First-principles data

With LDA, we obtain for a 2D sheet of zirconium telluride ZrTe₂ (space group P3̄m1) (3 layers) a work function of 5.2 eV.
Calculations on an arsenic-for-sulfur substitution in a sheet of MoSSe (25% As) with PW91 (remark: doubtful) yield a work function of 5.2 eV.
Calculations on the (001) surface plane of B1 LaTe (6.4 Å film) with revPBE+D3(BJ) yield a work function of 3.3 eV.
Calculations on the (001) surface plane of titanium niobium nitride TiNbN₂ (space group I4₁/amd) (10.7 Å film) with r2SCAN (remark: doubtful) yield a work function of 2.9 eV.
Calculations on the (112̄0) surface plane of intermetallic FeRh₂Ni (space group P6̄m2) (7.8 Å film) with revPBE (remark: doubtful) yield a work function of 4.3 eV.
Calculations on a cadmium-for-bismuth substitution in a sheet of GeBi₂Te₄ (under +1% of biaxial strain in its plane, 1 in 8) with HSE06 (remark: doubtful: the k-mesh, or the interpolation on it, may be too coarse) yield a work function of 5.6 eV.
Calculations on a sheet of FePS3 (space group C2/m) (1 layer) with rev-vdW-DF2 yield a work function of 5.5 eV. Measurements on FePS3 (monoclinic layered, C2/m) find a work function of 5.35 eV ((001) face, ARPES secondary electron cutoff).
Calculations on the (100) surface of TaNbP2 (space group Imm2) (6.6 Å film) with HSE06 yield a work function of 4.8 eV.
Calculations on the (101) surface of BaCu2As2 (space group I4/mmm) (11.8 Å film) with r2SCAN yield a work function of 4.5 eV.
Calculations on a film with its surfaces parallel to the (101̄0) planes of chromium antimonide CrSb (about 10 Å thick, with Ge for the outermost Sb) with PBEsol yield a work function of 4.4 eV.
With PBE, we obtain for the (111) surface plane of L12 NbCo₃ (space group Pm3̄m) (4.1 Å film) a work function of 4.6 eV.
With LDA, we obtain for the (010) surface plane of NbW₂SiGe₅ (space group Cm) (9.3 Å film) a work function of 4.5 eV.
Calculations on the (010) surface plane of iron nickel boride FeNiB₂ (space group Amm2) (4.3 Å film) with PBEsol yield a work function of 4.8 eV.
Calculations on the (100) surface plane of WGeSi (space group C2/m) (8.3 Å film) with revPBE yield a work function of 4.3 eV.
Calculations on the (010) surface of ZrTiSi2 (space group Pmc21) (15.5 Å film) with PBE yield a work function of 3.7 eV.
Calculations on the (0001) surface plane of hexagonal TaSi₂ (8.8 Å film) with r2SCAN+SOC yield a work function of 4.2 eV. When TaSi2 (P6222) is measured, the work function is 4.71 eV (298 K).
Calculations on the (010) surface plane of intermetallic Ta₂W₃ (space group Fmmm) (4.6 Å film) with PBEsol yield a work function of 4.8 eV.
Calculations on a sheet of TiS2 (space group P-3m1) (2 layers) with LDA yield a work function of 6.1 eV.
Calculations on the (001) surface of LiAlSi (space group P4/nmm) (19.9 Å film) with PBEsol yield a work function of 3.2 eV.
Calculations on the (11-20) surface of Ca2N (space group R-3m) (5.4 Å film) with r2SCAN yield a work function of 2.4 eV. In experiments on Ca2N (R-3m), the work function is 2.6 eV (photoemission).
With PBEsol, we obtain for the (100) surface plane of titanium chromium oxide TiCrO₄ (space group Cmmm) (6.4 Å film) a work function of 6.1 eV.
With PBEsol, we obtain for the (112̄0) surface plane of titanium chromium carbide TiCrC₂ (space group R3̄m) (8.8 Å film) a work function of 4.5 eV.
With PBEsol+D3, we obtain for the (010) surface plane of intermetallic Mg₂Bi (space group Amm2) (3.5 Å film) (remark: doubtful) a work function of 3.9 eV.
Calculations on the (110) surface of MoGeSi (space group I4mm) (9.2 Å film) with LDA yield a work function of 4.6 eV.